DFT results

Measurements on MnO (Fm-3m) find a highest zone-centre phonon of 267 cm⁻¹ (295 K, infrared reflectivity).
Q: What does harmonic phonons (r2SCAN+U, with PBEsol+U's Born charges) give for rock-salt MnO [Fm-3m]?
A: The lowest ω_opt(Γ) (r2SCAN+U, < 0 if imaginary) is 240 cm^-1, the r2SCAN+U maximum zone-center phonon frequency without the nonanalytic correction is 286 cm^-1, the minimum phonon frequency over cell-doubling q-points calculated with r2SCAN+U (negative values indicate imaginary modes) is 135 cm^-1, the wavenumber of the largest imaginary mode at the r²SCAN+U level (written as negative, 0 if absent) is 0 cm^-1, the highest lattice vibrational frequency from r2SCAN with a Hubbard U correction is 532 cm^-1 and the ⟨ω_ph⟩ (r2SCAN+U) is 267 cm^-1.